Computed values

GdAs (Fm-3m)
functional: RPBE
unit cell dimension a: 5.951 angstrom
measured: a = 5.86 Å

LuMnO3 (P63cm)
functional: vdW-DF3-opt2
unit cell dimension a: 5.988 angstrom
unit-cell parameter c: 11.441 angstrom
measured: a = 6.032, c = 11.358 Å (hexagonal, powder, XRD Rietveld refinement)

chalcopyrite MgSiP2 (No. 122)
functional: LAK
unit cell dimension a: 5.703 angstrom
unit-cell parameter c: 10.342 angstrom
measured: a = 5.718 Å (chalcopyrite, 298 K)

yttrium aluminum garnet (Y3Al5O12)
functional: r²SCAN+D4
unit cell dimension a: 11.983 angstrom
measured: a = 12 Å (cubic)

GdFeO3 perovskite
functional: HSEsol
unit cell dimension a: 5.564 angstrom
cell length b: 7.597 angstrom
unit-cell parameter c: 5.295 angstrom
measured: a = 5.346, b = 5.6, c = 7.662 Å (orthorhombic perovskite, 293 K, Pbnm setting, powder XRD, on the paper's own axes)

Ba2V4Te3O18 (No. 15)
functional: HSEsol
unit cell dimension a: 19.693 angstrom
cell length b: 5.616 angstrom
unit-cell parameter c: 14.689 angstrom
β: 99.13 degrees

LiBa4Ga5Se12 (No. 114)
functional: vdW-DF3-opt2
unit cell dimension a: 13.646 angstrom
unit-cell parameter c: 6.521 angstrom
measured: a = 13.591, c = 6.515 Å (93 K, diffraction)

δ-Er2S3 (No. 11)
functional: DFT-LDA
unit cell dimension a: 9.896 angstrom
cell length b: 3.888 angstrom
unit-cell parameter c: 17.095 angstrom
β: 98.71 degrees

zircon-type LuVO4
functional: r²SCAN+rVV10
unit cell dimension a: 6.991 angstrom
unit-cell parameter c: 6.203 angstrom
measured: a = 7.027, c = 6.231 Å (295 K, powder XRD)

Cs2In2(Te4O10)(TeO3)2 (P-1)
functional: hybrid DFT (HSE06)
unit cell dimension a: 5.836 angstrom
cell length b: 7.986 angstrom
unit-cell parameter c: 11.342 angstrom
unit-cell parameter α: 78.62 degrees
β: 89.71 degrees
interaxial angle gamma: 71.92 degrees

PrH2 (Fm-3m)
functional: r²SCAN+D3
unit cell dimension a: 5.534 angstrom
measured: a = 5.491 Å (diffraction)

Li2ZnGe (F-43m)
functional: DFT (PBE)
unit cell dimension a: 6.168 angstrom
measured: a = 6.123 Å (cubic, single crystal, 298 K, single-crystal X-ray diffraction)

Hf5Sn3 (No. 193)
functional: PBE+D3
unit cell dimension a: 8.368 angstrom
unit-cell parameter c: 5.667 angstrom
measured: a = 8.391, c = 5.823 Å (diffraction)

Ni (No. 225)
functional: PBE+D3
unit cell dimension a: 3.478 angstrom
measured: a = 3.52 Å

Mn3Ta2O8 (I41/a)
functional: vdW-DF3-opt2
unit cell dimension a: 11.224 angstrom
unit-cell parameter c: 9.792 angstrom
measured: a = 11.273 Å (tetragonal anion-deficient fluorite-related, 300 K, powder neutron diffraction)

K2Cd(CN)4 (Fd-3m)
functional: DFT (r2SCAN)
unit cell dimension a: 12.864 angstrom
measured: a = 12.866 Å (cubic)

empressite (AgTe)
functional: optB88-vdW
remark: it relaxed far from the starting structure
unit cell dimension a: 20.128 angstrom
cell length b: 8.999 angstrom
unit-cell parameter c: 4.757 angstrom
measured: a = 20.1, b = 8.882, c = 4.614 Å (diffraction, on the paper's own axes)

Ca5(BO3)3F (No. 8)
functional: DFT (r2SCAN)
unit cell dimension a: 8.122 angstrom
cell length b: 16.041 angstrom
unit-cell parameter c: 3.534 angstrom
β: 100.77 degrees
measured: a = 8.129, b = 16.051, c = 3.539 Å (diffraction structure determination, on the paper's own axes)

CdSiO3 (No. 14)
functional: rVV10
unit cell dimension a: 7.044 angstrom
cell length b: 7.364 angstrom
unit-cell parameter c: 15.258 angstrom
β: 94.63 degrees
measured: a = 6.946, b = 7.256, c = 15.07 Å (on the paper's own axes)

K2B4O7 (No. 2)
functional: DFT (PBEsol)
unit cell dimension a: 6.489 angstrom
cell length b: 9.636 angstrom
unit-cell parameter c: 10.405 angstrom
unit-cell parameter α: 89.36 degrees
β: 77.40 degrees
interaxial angle gamma: 78.81 degrees

tetragonal LiYF4
functional: SCAN
unit cell dimension a: 5.149 angstrom
unit-cell parameter c: 10.706 angstrom
measured: a = 5.18, c = 10.74 Å (tetragonal, single crystal)

AlCl3 (No. 12)
functional: vdW-DF3-opt2
unit cell dimension a: 5.927 angstrom
cell length b: 10.259 angstrom
unit-cell parameter c: 6.078 angstrom
β: 108.53 degrees
measured: a = 5.914, b = 10.234, c = 6.148 Å (diffraction structure refinement, on the paper's own axes)

hauerite (MnS2) (No. 205)
functional: SCAN
unit cell dimension a: 6.039 angstrom
measured: a = 6.101 Å (hauerite)

Zr2InC MAX phase
functional: BLYP
unit cell dimension a: 3.417 angstrom
unit-cell parameter c: 15.225 angstrom
measured: a = 3.349 Å (powder, X-ray diffraction)

MoI2 (Cmce)
functional: AM05
remark: it relaxed far from the starting structure
unit cell dimension a: 17.890 angstrom
cell length b: 12.749 angstrom
unit-cell parameter c: 12.742 angstrom
measured: a = 15.803, b = 12.562, c = 12.562 Å (diffraction, on the paper's own axes)

cotunnite-type SnCl2
functional: r²SCAN+rVV10
unit cell dimension a: 7.828 angstrom
cell length b: 4.315 angstrom
unit-cell parameter c: 9.305 angstrom
measured: a = 7.793, b = 4.43, c = 9.207 Å (diffraction, on the paper's own axes)

Tl2Te (No. 15)
functional: DFT (PBEsol)
unit cell dimension a: 15.637 angstrom
cell length b: 8.886 angstrom
unit-cell parameter c: 30.921 angstrom
β: 100.35 degrees

Sc3CrO6 (No. 148)
functional: r²SCAN+U
unit cell dimension a: 8.773 angstrom
unit-cell parameter c: 10.225 angstrom
measured: a = 8.82, c = 10.22 Å

CrOCl (No. 59)
functional: r²SCAN+rVV10
unit cell dimension a: 3.183 angstrom
cell length b: 3.850 angstrom
unit-cell parameter c: 7.702 angstrom
measured: a = 3.179 Å (on the paper's own axes)

inyoite (CaB3O3(OH)5·4H2O)
functional: rVV10
unit cell dimension a: 8.384 angstrom
cell length b: 11.423 angstrom
unit-cell parameter c: 10.932 angstrom
β: 113.27 degrees

olivine-type Mg2GeSe4
functional: r²SCAN-L
unit cell dimension a: 13.464 angstrom
cell length b: 7.822 angstrom
unit-cell parameter c: 6.331 angstrom

UAs2 (No. 129)
functional: HSE06+D3
unit cell dimension a: 3.920 angstrom
unit-cell parameter c: 8.125 angstrom
measured: a = 3.962, c = 8.132 Å (Cu2Sb type)